Computed values

- AlGaNP in #156, [11-20] axis strained uniaxially by +1.2%: DFT-LDA (remark: without LO-TO splitting) top optical phonon 670 cm⁻¹
- MgCdZnO3 in P21: DFT (PBEsol) (remark: doubtful: it relaxed to a cell whose proportions differ from the given one's by over 8%) mean electron mass 0.20 electron masses
- GaSbSe3 in R3m, at 8 GPa: optB88-vdW calculated band gap 0.0 eV
- RbFeS2O8 in P-3m1: PBE+U volume 16 Å³ per atom
- ZnRe in #221: DFT (PBE) density of states within about 0.2 eV of the Fermi level 0.887 states/eV per atom, mean Fermi velocity 5.483 10⁵ m/s
- Cu₂NaBr₃ in #63: AM05 energy of formation -0.7 eV per atom
- TlBiSeTe in R3m, -1% biaxial strain in the (0001) plane: DFT (PBEsol) energy relative to the unstrained cell 1.198 meV/atom, mean in-plane stress, positive in tension -0.608 GPa
- Pb2HfSnO6 in Pmm2: DFT (PBEsol) volume 14 Å³ per atom
- In2AlP2As in P3m1: DFT (PBEsol) elastic constant C13 38.64 GPa, elastic constant C33 131.1 GPa, elastic constant C44 29.63 GPa, Poisson's ratio (Hill average) 0.287, Vickers hardness (empirical estimate) 5.102 GPa, longitudinal speed of sound in a polycrystal 5.047 km/s
- CaSr₃Se₄ in #65, -1.6% (001) biaxial strain: PET-OMAD-S+D3(BJ) (machine-learned potential) lowest optical phonon at the zone centre (negative if imaginary) 61.47 cm⁻¹
- zinc oxide (ZnO) in #136, under 3 GPa pressure: DFT (PBEsol) (remark: without LO-TO splitting) top optical phonon 586 cm⁻¹ [expt.: ZnO (P63mc): highest zone-centre phonon = 552 cm⁻¹ (the silent B1 mode, at 10 K, by inelastic neutron scattering, on a single crystal)]
- Mg2Zn3Se2Te3 in R3m: PET-OMAD-S (machine-learned potential) bulk modulus 46 GPa
- V6CN5 in P2/m, +2% biaxial strain in the (001) plane, other dimensions held: DFT-LDA density of states within about 0.4 eV of the Fermi level 0.846 states/eV per atom
- InAlGa₂Y₂N₆ in #1, P1 chemical order, 43% hetero-pairs: DFT (PBEsol) (remark: doubtful: it includes the strain energy of another functional's geometry) energy relative to the P1 order with 71% unlike pairs 0.300 meV/atom
- TiZrHfN₃ in #156: MACE-MPA-0 (machine-learned potential) elastic constant C44 148.7 GPa, Poisson's ratio (Hill average) 0.277, longitudinal speed of sound in a polycrystal 7.045 km/s, transverse speed of sound in a polycrystal 3.910 km/s, elastic Debye temperature 579.6 K
- Ga₂InAs₃ in #44, under 2 GPa pressure: PET-OMat-S (machine-learned potential) volume 25 Å³ per atom
- TaMoCN in R3m: AM05 (remark: doubtful: it includes the strain energy of another functional's geometry) energy of formation -0.5 eV per atom
- titanium difluoride (TiF₂) in #225: SevenNet-l3i5 (machine-learned potential) bulk modulus 129 GPa
- In₂Sc₃N₅ in #166, [0001] axis strained uniaxially by +1%: vdW-DF-C09 mean electron mass 0.36 electron masses
- Co₃Rh₃MoTi in #99, +1.6% (001) biaxial strain: SCAN density of states within about 0.2 eV of the Fermi level 0.657 states/eV per atom
- GeSnS₂Se₂, two-dimensional crystal: DFT (r2SCAN) ionization potential 6.1 eV
- WTa₃ZrC₅ in #8, -0.75% (010) biaxial strain: MACE-MPA-0 (machine-learned potential) volume 11 Å³ per atom
- W₂Se in #129: DFT-LDA density of states within about 0.2 eV of the Fermi level 0.565 states/eV per atom
- silicon carbide (SiC) in #166: DFT (PBE) bulk modulus 191 GPa [expt.: SiC (phase not stated): bulk modulus = 213 GPa (ceramic of density 3.12 g/cm3)]
- Sn₂Si₃C₅ in #160: optB88-vdW volume 14 Å³ per atom
- HfNbN2 in P-6m2: DFT (PBEsol) lowest optical phonon at the zone centre (negative if imaginary) 140.8 cm⁻¹
- Hf3CoNiSi3 in Amm2, +1.6% biaxial strain in the (001) plane: SevenNet-0 (machine-learned potential) volume 15 Å³ per atom
- Ta2Re2SeTe7 in P3m1, at 4.5 GPa: r2SCAN+rVV10 lattice constant a 3.562 Å, lattice constant c 25.84 Å, density 9.979 g/cm³, mean distance to the nearest neighbour 2.686 Å, shortest distance from Se to its first shell of neighbours 2.514 Å, longest distance from Se to its first shell of neighbours 2.514 Å
- Pb₃SO₆ in #63: DFT-LDA (remark: doubtful: it includes the strain energy of another functional's geometry) energy of formation -1.5 eV per atom [expt.: Pb3SO6 (P21/m): formation enthalpy = -334.4 kcal/mol (298 K)]
- GeHfN₂ in #166: optB88-vdW bulk modulus 160 GPa
- Ta₃Zr₂N₅ in #166: optB88-vdW (remark: doubtful) density of states within about 0.2 eV of the Fermi level 0.429 states/eV per atom
- LaRbS₂ in #166, +1% (0001) biaxial strain: HSE06@PBE calculated smallest direct gap 3.885 eV